Calculated properties

Compound; Space group; System; experiment; Method; Remark; Result
CuPS3; P42/mnm; -; band gap 2.2 eV (298 K, UV-vis diffuse reflectance); DD-RSH-CAM; -; calculated band gap 2.72 eV
Ga3ScO6; R-3; -; -; DFT-PBEsol; -; bulk elastic modulus 185 GPa
Ni2BaSi2N; I4/mmm; -; -; DFT-HSE06; -; lowest optical-branch frequency at the BZ center (negative for an imaginary mode) 138.8 1/cm
InSbO3; R3m; -; -; DFT-r2SCAN; -; effective mass of electrons 0.47 mₑ
ordered LiAl0.5Ga0.5I4; C2; +0.75% uniaxial strain along [001]; -; DFT-r2SCAN; without LO-TO splitting; ω_max(Γ) 339 1/cm
Pd5Mn; P-62m; -; -; DFT-r2SCAN; not the ground state; "D(E) averaged from about 0.2 eV below to about 0.2 eV above EF 0.927 states/eV per atom; degree of spin polarisation around EF -28.91 %; highest spin magnetic moment among all atomic sites 4.313 Bohr magnetons"
GaN; -; +3% biaxial strain in the (10-10) plane; -; WC; -; "strain energy 23.71 meV atom⁻¹; mean in-plane stress σ∥ (positive = tensile) 10.49 GPa"
Pt3Nb2; Immm; -; -; AM05; -; calculated band gap 0.00 eV